r2SCAN+U gives T′-La2CuO4 (I4/mmm) a total magnetic moment per atom of 0.00 μ_B/atom.

r2SCAN+rVV10 predicts that Tb3HfS6 (P2_1/m) (remark: 4f moments left out; the magnetic order is undecided) has a total magnetic moment per atom of 0.04 μ_B/atom.

DFT-r2SCAN gives Li3UN3 (Pm-3m) a total magnetic moment per atom of 0.00 μ_B/atom.

r2SCAN+rVV10 predicts that a (001) slab of PbSe4 (P2_12_12_1) has a VBM depth below vacuum of 4.95 eV.

DFT-r2SCAN gives Mg2CdTe3 (P4_2/mmc) a modulus of elasticity in shear of 7 GPa and a Young modulus of 21 GPa.

r2SCAN+rVV10 predicts that KNbTe2 (P31m) has a volume of 29.2 A^3/atom.

r2SCAN+rVV10 gives Ba2SnSbO6 (R3m) a ΔH_f of -2.41 eV atom⁻¹.

an independent-particle absorption spectrum (r2SCAN, shifted to G0W0's gap) predicts that zinc blende BSb has a calculated blueshift of the optical absorption onset from the electronic band gap of 2.15 eV, a birefringence value (Δn) at λ = 589 nm of 0.000 and a refractive index at 589 nm of 3.40.

r2SCAN, with independent particles predicts that ordered Sc3Ru4In0.8Ga0.2 (I4/m) has a k_film(365 nm) of 2.54 and a film refractive index at 365 nm of 3.51.

r2SCAN+rVV10 predicts that Ge5As4P25 (C2) has a mass per unit volume of 3.27 g cm⁻³, an E_compound − E_competing phases of 13 meV/atom and an atomization energy per atom of 3.57 eV atom⁻¹.

DFT-r2SCAN predicts that Sn5TeS4 (Cc) has a modulus of elasticity in shear of 13 GPa and a Young modulus of 32 GPa.

DFT-PBEsol predicts that a (11-22) slab of MoZn2 (P6_3/mmc) has an E_vac − E_F of 4.49 eV.

r2SCAN+U gives FeGaF6 (R-3) a largest atomic magnetic moment of 4.12 μB, a saturation magnetization of 0.00 T and a lowest energy among non-FM spin configurations, referenced to FM of -4 meV per magnetic atom.

DFT-r2SCAN predicts that Cu4BeZn3 (P4/mmm) has a total magnetic moment per atom of 0.00 μ_B/atom.

DFT-r2SCAN predicts that YRuBeB (Pna2_1) (temperature: 300) has a lattice contribution to the c-axis thermal conductivity at 300 K from Boltzmann transport theory at the r2SCAN level of 20.01 W/(m·K).

r2SCAN+rVV10 gives GaBi (Pbcm) a ΔH_f of 0.03 eV atom⁻¹.

r2SCAN+rVV10 gives CsIn2SbAs (Pmmn) a total magnetic moment per atom of 0.00 μ_B/atom.

r2SCAN's bands fitted to HSE06's (with spin-orbit coupling) predicts that ZrIBr (Pnnm) (temperature: 900, bands: hse06, carriers: holes, doping: 19) has an energy gap E_g of the band structure used, at the HSE06+SOC level of 0.93 eV.

Boltzmann equation in r2SCAN+rVV10 predicts that CdIn2SnP4 (I-4) (temperature: 300) has an average κ_lat (r2SCAN+vdW, 300 K) of 24.8 W/(m·K), a smallest eigenvalue of the κ_L tensor at 300 K (r2SCAN-BTE) of 23.68 W/(m·K), a ratio of κ_L in the most conductive direction to that in the least conductive at 300 K (Boltzmann transport, r²SCAN) of 1.07, an average relative linewidth ⟨Γ/ω⟩ at 300 K from the r2SCAN phonon Boltzmann equation of 0.33 % and a r2SCAN BTE coherent share of κ_lat at 300 K of 0.38 %.

r2SCAN+rVV10 gives a (11-20) slab of Te3Se3 (R3) a surface formation energy of 0.28 J/m2.

r2SCAN+rVV10 gives RbCuTeS3 (P2_13) a mass per unit volume of 3.42 g cm⁻³, an E_compound − E_competing phases of 33 meV/atom and an atomization energy per atom of 3.29 eV atom⁻¹.

HSEsol predicts that Sn3O4 (P2_1/c) has a calculated band gap of 2.45 eV. When Sn3O4 (P21/c) is measured, the band gap is 2.61 eV (nanostructure, diffuse reflectance).

DFT-r2SCAN predicts that Au3Sn2Ge3As6 (I-43m) (remark: with spin-orbit coupling) has an E_compound − E_competing phases of 58 meV/atom.

DFT-r2SCAN predicts that D03 TaW3 has a modulus of elasticity in shear of 128 GPa and a Young modulus of 335 GPa.